DFT results

Compound	Space group	Case	Theory	Mean atomic volume [A^3/atom]	measured
rhombohedral ZnMn₃Cs₄F₁₂	No. 166	-	PBE+U	17.9	-
tetragonal lanthanum tantalate	No. 115	-	DFT (r2SCAN)	12.5	LaTaO4 (Cmc21): volume 13.70 Å³/atom (diffraction)
CuAu-ordered Ga₀.₅Al₀.₅As	No. 115	-1% isotropic strain within the (001) plane	SCAN	22.6	-
tetragonal Sn₃SSe₂	No. 139	-	optB88-vdW	27.7	-
orthorhombic ordered W₀.₅Mo₀.₅O₃	No. 74	at a pressure of 4.5 GPa	PET-OMAD-S (machine-learned potential)	13.5	-
LiNbO3-type ZnSnO3	R3c	-	DFT (PBE)	11.9	-
orthorhombic Sn₂LuCsO₆	No. 38	at a pressure of 1.5 GPa	DFT (PBEsol)	13.6	-
LiTlCrF6	P-3	-	PBE+U	13.8	-
orthorhombic NiCoSi₂	No. 31	-	BLYP	12.7	-
orthorhombic SnWSi	No. 63	-	DFT (LDA)	16.1	-
trigonal TiZr₂Ba₃O₉	No. 164	-	DFT (PBE)	14.4	-
zinc-blende gallium(III) nitride	-	+1% isotropic strain within the (110) plane	Stillinger-Weber (force field)	11.6	unstrained GaN (P63mc): volume 11.52 Å³/atom (diffraction)